Simulation summary

With a hybrid's calculation of manganese's light (HSE06 ΔSCF on r²SCAN+U's structure, scaled to measurement), we obtain for orthorhombic BiCd2O2(PO4) (No. 19) an energy of Mn²⁺'s emission of 1.68 eV.
Calculations on the (11-20) surface of Ti2AlN (P63/mmc) with r2SCAN yield a work function of 3.36 eV.
Calculations on Heusler Co2FeGe with r2SCAN yield a largest atomic moment of 3.12 μB, a magnetisation of 1.51 T, a size of the spin polarisation at Fermi level of 100 % and a lead of parallel spins over the best other order of 179 meV per magnetic atom. Experiment gives it a saturation moment per atom of 1.48 μB (Heusler).
With r2SCAN, we obtain for tetragonal BaPdAl (No. 129) a volume of 29.1 Å³/atom.
With r²SCAN+rVV10, we obtain for monoclinic CaBeZnAs2 (No. 10) a density of 4.61 g/cm³, an energy above competing phases of 22 meV/atom and a cohesive energy of 3.55 eV/atom.
Calculations on trigonal Mg2Zr3 (No. 164) (face: (0 0 1)) with BEEF-vdW, with faces that a learned potential relaxed and DFT didn't yield a formation energy of a 5 nm particle, from slabs that a learned potential relaxed and DFT didn't of 0.277 eV per atom.
Calculations on hexagonal NiPtGe (No. 189) with r2SCAN yield a net moment of 0.00 μB/atom.
With r2SCAN, we obtain for orthorhombic Ba3O(CO4) (No. 62) a net moment of 0.00 μB/atom.
Calculations on tetragonal PON (No. 119) with r2SCAN yield a density of 2.50 g/cm³, an energy above competing phases of 24 meV/atom and a cohesive energy of 4.93 eV/atom.
Calculations on Ag-doped SnS (10^15 cm⁻³) grown at 500 °C with an anion share of 1 with HSE (33% exact exchange) defect energies in mass action yield a log10 of the holes per cm³ of 19.13, a log10 of the compensating charge per cm³ of 13.45 and a supersaturation of -0.859 eV.
Calculations on orthorhombic ThZr3Sb (No. 63) with r²SCAN+rVV10 yield an energy of formation of -0.41 eV/atom.
Calculations on 31 nm Ge layer doped with 3.2×10²⁰ cm⁻³ Ga on a substrate doped with 1×10¹⁷ cm⁻³ P after annealing at 800 °C for 2.8 s with VASP (PBE) yield an active dopant at the surface of 29.0 10¹⁹ cm⁻³.